{"formula": "F6KRh", "sg": "R-3", "xc": "r2SCAN+SOC", "largest spin moment on one atom [μB]": 1.241, "largest orbital moment on one atom, in size [μB]": 0.018}
{"formula": "MnS6Y2Zr", "sg": "R3", "case": "120° magnetic spiral", "xc": "LDA+U", "largest spin moment on one atom [μB]": 4.261, "energy relative to the parallel start [meV per Mn atom]": -5.304}
{"formula": "BiFeO6SrTi", "sg": "R3", "xc": "B1WC", "remark": "not the ground state", "largest spin moment on one atom [μB]": 4.125}
{"formula": "CrIO6Tl", "sg": "C2", "case": "up-up-down magnetic order", "xc": "r2SCAN", "largest spin moment on one atom [μB]": 2.028, "energy relative to the parallel start [meV per Cr atom]": -5.489}
{"formula": "C4H12Br4FeN", "sg": "F-43m", "xc": "LDA", "largest spin moment on one atom [μB]": 3.621}
{"formula": "AuFePd4", "sg": "Pmmm", "case": "uudd state", "xc": "HSE06", "largest spin moment on one atom [μB]": 3.758, "energy relative to the parallel start [meV per Fe atom]": 83.69}
{"formula": "ClCoF", "sg": "P21/m", "case": "spin-parallel state", "xc": "LDA+U", "remark": "doubtful: the run may have ended in a false, metastable or unconverged electronic or spin state", "largest spin moment on one atom [μB]": 2.529}
{"formula": "CsO4Rb2Rh", "sg": "I-4m2", "case": "uniaxially strained by -3% along [001]", "xc": "r2SCAN", "largest spin moment on one atom [μB]": 0.928, "energy relative to the unstrained cell [meV/atom]": 2.279, "uniaxial stress, positive in tension [GPa]": -1.050}
{"formula": "AlMnSn", "sg": "P4/nmm", "case": "uudd state", "xc": "LDA", "largest spin moment on one atom [μB]": 1.610, "energy relative to the parallel start [meV per Mn atom]": 48.61}
{"formula": "AlFeO3", "sg": "R3c", "xc": "r2SCAN", "remark": "not the ground state", "largest spin moment on one atom [μB]": 4.080}
{"formula": "Cr3MnO8", "sg": "Cm", "xc": "HISS", "largest spin moment on one atom [μB]": 2.760}
{"formula": "lithium hexafluoromolybdate(IV)", "sg": "P312", "case": "-1.5% (0001) biaxial strain", "xc": "rSCAN", "largest spin moment on one atom [μB]": 1.698}
{"formula": "iron(II) oxide", "sg": "I4/mmm", "experimental value": "FeO (Fm-3m): ordered moment = 4.03 μB (for Fe, for the composition Fe₀.₉₉O, at 8 K, by neutron diffraction, on a powder)", "xc": "HSE03", "remark": "not the ground state", "largest spin moment on one atom [μB]": 3.694}
{"formula": "MnSe5Ta", "sg": "P21/m", "case": "+1.5% strain along the [010] axis, no transverse cell relaxation", "xc": "HSE12s", "remark": "not the ground state", "largest spin moment on one atom [μB]": 4.274}
{"formula": "Li2CrBr4", "sg": "C2/m", "xc": "r2SCAN", "largest spin moment on one atom [μB]": 3.784}
{"formula": "Mn3WO6", "sg": "R-3", "experimental value": "Mn3WO6 (Ni3TeO6-type, R3): ordered moment = 4.4 μB (for Mn, 5 K, neutron powder diffraction)", "xc": "Hartree-Fock", "remark": "not the ground state", "largest spin moment on one atom [μB]": 4.729}
{"formula": "F6NiPb", "sg": "R-3", "xc": "LDA+U", "largest spin moment on one atom [μB]": 1.819}
{"formula": "FeB", "sg": "Pnma", "case": "spins up-down-up-down", "experimental value": "FeB (Pnma): ordered moment = 1.1 μB (for Fe, 4 K, magnetisation)", "xc": "MS1", "largest spin moment on one atom [μB]": 1.478, "energy relative to the parallel start [meV per Fe atom]": -24.12}
{"formula": "Cl5MnSc", "sg": "C2/c", "case": "udud magnetic order", "xc": "PBEsol", "largest spin moment on one atom [μB]": 4.078, "energy relative to the parallel start [meV per Mn atom]": -5.099}
{"formula": "NpOSe", "sg": "P4/nmm", "case": "uniaxially strained by +2.4% along [100]", "xc": "TASK", "largest spin moment on one atom [μB]": 3.373}
{"formula": "Fe2Ru2V3", "sg": "C2/m", "case": "spin-parallel state", "xc": "rVV10", "largest spin moment on one atom [μB]": 1.859}
{"formula": "Ba2CrO6U", "sg": "Fm-3m", "xc": "PBEsol+U", "largest spin moment on one atom [μB]": 2.682}
{"formula": "Br7KMn2", "sg": "Cmmm", "xc": "HSE06", "remark": "not the ground state", "largest spin moment on one atom [μB]": 4.058}
{"formula": "CrRuP", "sg": "Pnma", "xc": "WC", "largest spin moment on one atom [μB]": 2.715}
{"formula": "MgO10P2V2", "sg": "C2/m", "case": "uniaxially strained by +2% along [010]", "xc": "r2SCAN", "largest spin moment on one atom [μB]": 1.048, "energy relative to the unstrained cell [meV/atom]": 3.589, "uniaxial stress, positive in tension [GPa]": 5.185}
{"formula": "GaLa2NiO6", "sg": "C2/m", "case": "ferromagnetic (110) sheets with alternating magnetization", "xc": "GAM", "largest spin moment on one atom [μB]": 0.729}
{"formula": "F6FeRb", "sg": "R-3m", "case": "up-up-down magnetic order", "xc": "WC", "largest spin moment on one atom [μB]": 2.348, "energy relative to the parallel start [meV per Fe atom]": -1.645}
{"formula": "ZnMn2TiO6", "sg": "R3", "case": "-0.75% biaxial strain in the (0001) plane", "xc": "rMS-RPBEl", "largest spin moment on one atom [μB]": 4.382}
{"formula": "C12H14MnN4O14", "sg": "P-1", "case": "under 0.5 GPa", "xc": "rVV10", "largest spin moment on one atom [μB]": 3.595}
{"formula": "BaCl6Co2", "sg": "P-31m", "xc": "r2SCAN", "largest spin moment on one atom [μB]": 2.586}
{"formula": "FeInO4", "sg": "P21/c", "case": "fixed RuInO4 cell", "xc": "HSE06", "largest spin moment on one atom [μB]": 3.233}
{"formula": "MnZn2WO6", "sg": "P1", "case": "spins parallel", "xc": "r2SCAN", "largest spin moment on one atom [μB]": 4.393}